DFT results

## GaScN$_2$ (P3m1), (11$\bar{2}$0) face, 8.4-Å-thick slab
PBEsol results
nearest-neighbor distance averaged over all atoms: 1.943 Å
z$_{max}$ − z$_{min}$ of the slab's atomic positions: 6.922 Å
closest atom–atom distance: 1.856 Å

## HfO$_2$, (100)-oriented slab, around 9 angstroms thick, outermost hafnium swapped out for tin
PBE results
electron affinity: 4.93 eV

## WMo$_2$O$_9$ (P$\bar{3}$m1)
PBEsol results
volumetric mass density: 5.259 g/cm³
nearest-neighbor distance averaged over all atoms: 1.896 Å
lattice parameter a: 5.369 Å
length of lattice vector c: 6.574 Å
mean separation ⟨d⟩ between tungsten and its 6 closest neighbors: 1.904 Å
mean separation ⟨d⟩ between molybdenum and its 6 closest neighbors: 1.895 Å

## KRbSe$_3$ (P1), antimony on the selenium site (Sb$_{Se}$) (site 2 of 4), substituted fraction x = 1/18
PBEsol results
mean dopant–nearest-neighbour distance: 2.564 Å
ΔV$_{atom}$/V$_{atom}$: 4.055 %

## hydrophilite (CaCl$_2$), bromine on the chlorine site (Br$_{Cl}$), substituted fraction x = 1/16
PET-OMat-S+D3(BJ) (machine-learned potential) results
ΔE$_{sub}$: 0.60 eV

## TiHfBrCl$_7$ (P1)
PBE+D3(BJ) results
E$_f$: -1.78 eV/atom

## ZnNi$_2$O$_4$ (I4$_1$/a)
PET-OMat-S (machine-learned potential) results
volume: 10.2 Å^3/atom

## Cu2Sb-type AlMnGe (P4/nmm)
PBEsol results
density of states within about 0.2 eV of the Fermi energy: 0.562 states/eV per atom
degree of spin polarisation around E$_F$: -49.78 %
maximum local spin moment: 1.734 μB
experiment: ordered moment = 1.4 μB (powder, for Mn, neutron diffraction)